When ordered Mg<sub>0.25</sub>Cd<sub>0.5</sub>Zn<sub>0.25</sub>O (Pm) (+1.8% shear strain between [100] and [010]) is calculated with r2SCAN, the calculated smallest direct gap is 0.942 eV.
We ran HSE06 on cubic O<sub>3</sub>PbTi (at 5 GPa) and found that its calculated smallest direct gap is 2.669 eV.
We ran GW (G0W0@PBE) on rock-salt MgS (Fm-3m) (+0.75% biaxial strain in the (111) plane) and found that its calculated smallest direct gap is 5.106 eV.
When ordered CaHf<sub>0.5</sub>Zr<sub>0.5</sub>O<sub>3</sub> (P4/mmm) (on the lattice of Sr2HfZrO6) is calculated with LDA, the calculated smallest direct gap is 3.633 eV.
We ran HSE06@PBE on C<sub>2</sub>Li<sub>3</sub>Sn (Imm2) and found that its calculated smallest direct gap is 1.385 eV.
When orthorhombic Ca2Si (Pnma) (+5.4% shear strain between [100] and [010]) is calculated with HSE06@PBE, the calculated smallest direct gap is 0.673 eV. Measurements on unstrained Ca2Si (Pnma) find a band gap of 0.9 eV (298 K).
When ordered Sn<sub>0.5</sub>Ge<sub>0.5</sub>Te (Cm) is calculated with GW (G0W0@PBE) (remark: doubtful: the step to a band edge, which was taken from another method's bands, may not hold here), the calculated smallest direct gap is 0.353 eV.
When h-BN (P63/mmc) (-1.5% biaxial strain in the (0001) plane) is calculated with r2SCAN, the calculated smallest direct gap is 4.257 eV. Measurements on BN (hexagonal (h-BN), P63/mmc) find a smallest direct gap of 6.45 eV (film, doped, 300 K, photocurrent excitation spectroscopy).
We ran PBE0@PBE on ordered Ba<sub>0.5</sub>Sr<sub>0.5</sub>ZrO<sub>3</sub> (P4/mmm) (+3.6% biaxial strain in the (001) plane) and found that its calculated smallest direct gap is 5.868 eV.
When KCu3O2 (R-3m) (at 2.5 GPa) is calculated with GW (G0W0@PBE), the calculated smallest direct gap is 2.924 eV.
When γ-N<sub>4</sub>Si<sub>3</sub> (+0.8% biaxial strain in the (001) plane) is calculated with HSE06@PBE, the calculated smallest direct gap is 4.590 eV. Measurements on unstrained N4Si3 (cubic spinel, Fd-3m) find a band gap of 4.8 eV (powder, soft X-ray absorption and emission spectroscopy).
We ran PBEsol0 on BiLi<sub>2</sub>Na (Fm-3m) and found that its calculated smallest direct gap is 2.052 eV.
When CuS<sub>2</sub>Sc (P3m1) (at 6 GPa) is calculated with GW (G0W0@LDA), the calculated smallest direct gap is 2.662 eV. Experiment gives CuS2Sc (P3m1) at ambient pressure a smallest direct gap of 2.3 eV (optical absorption).
We ran PBEsol on M'-type O<sub>4</sub>TaY (-2% uniaxial strain along [010]) and found that its calculated smallest direct gap is 4.277 eV. In experiments on unstrained O4TaY (C2/c), the band gap is 5.0 eV (transmittance).
We ran r2SCAN on GaInMgO<sub>4</sub> (Imma) and found that its calculated smallest direct gap is 2.872 eV.
When α-cristobalite SiO2 (P41212) is calculated with HSE06@PBE, the calculated smallest direct gap is 7.334 eV. In the lab, SiO2 (P42/mnm) shows an optical gap of 8.75 eV (single crystal, 290 K, optical absorption threshold).
We ran PBEsol on N<sub>3</sub>VZn<sub>3</sub> (P6<sub>3</sub>/mmc) and found that its calculated smallest direct gap is 0.465 eV.
We ran GLLB-SC on Li<sub>2</sub>O<sub>6</sub>PTa (P4/m) (at 2 GPa) and found that its calculated smallest direct gap is 4.962 eV.
When Bi<sub>4</sub>O<sub>12</sub>Ti<sub>3</sub> (C2/m) (-0.8% biaxial strain in the (001) plane) is calculated with r2SCAN, the calculated smallest direct gap is 2.781 eV.
When lonsdaleite Si (+4.5% biaxial strain in the (0001) plane) is calculated with PBEsol, the calculated smallest direct gap is 0.173 eV. In experiments on unstrained Si (phase not stated), the smallest direct gap is 3.4 eV (4 K).
We ran PBE0@PBE on Ge<sub>3</sub>N<sub>4</sub> (I-43d) (at 6 GPa) and found that its calculated smallest direct gap is 4.459 eV.
When KLaO<sub>6</sub>Ti<sub>2</sub> (I-42m) (-0.8% biaxial strain in the (001) plane) is calculated with PBE, the calculated smallest direct gap is 1.973 eV.
When Cs<sub>2</sub>I<sub>6</sub>PbSn (P4/mmm) is calculated with r2SCAN+rVV10, the calculated smallest direct gap is 0.792 eV. Measurements on Cs2I6PbSn (alloy, Pnma) find a band gap of 1.35 eV (film, optical absorption onset).
When ordered Mg<sub>0.2</sub>Hg<sub>0.6</sub>Zn<sub>0.2</sub>Te (Imm2) (-0.75% biaxial strain in the (100) plane) is calculated with PBE+D4, the calculated smallest direct gap is 0.148 eV.
We ran HSE06 on SrTiO3 (P4mm) and found that its calculated smallest direct gap is 3.676 eV. In the lab, SrTiO3 (perovskite, Pm-3m) shows a smallest direct gap of 3.75 eV (ellipsometry).
When ordered W<sub>0.25</sub>Mo<sub>0.75</sub>SSe (P3m1) (+2.4% biaxial strain in the (0001) plane) is calculated with HSE06@PBE, the calculated smallest direct gap is 1.542 eV.
We ran LDA on ordered Al<sub>1.5</sub>Ga<sub>0.5</sub>O<sub>3</sub> (R3) (at 4 GPa) and found that its calculated smallest direct gap is 5.143 eV. Experiment gives Al1.5Ga0.5O3 (alloy, R-3c) a band gap of 7.88 eV (film, XPS energy-loss onset).
We ran HSEsol on rutile HfO2 (P42/mnm) and found that its calculated smallest direct gap is 5.545 eV. Experiment gives HfO2 (monoclinic, P21/c) a smallest direct gap of 5.61 eV (powder, 300 K, diffuse reflectance).
When AlN (P6<sub>3</sub>/mmc) is calculated with HSEsol, the calculated smallest direct gap is 6.607 eV. In experiments on AlN (F-43m), the smallest direct gap is 5.93 eV (film, spectroscopic ellipsometry).
When Mo2SeTe3 (Imm2) is calculated with PBE, the calculated smallest direct gap is 0.896 eV.
We ran HSE06@PBE on W2Mo2Se7Te (P3m1) (+3% biaxial strain in the (0001) plane) and found that its calculated smallest direct gap is 1.507 eV.
We ran HSE06 on ordered GeS<sub>0.25</sub>Se<sub>0.75</sub> (Pm) (at 2 GPa) and found that its calculated smallest direct gap is 1.442 eV.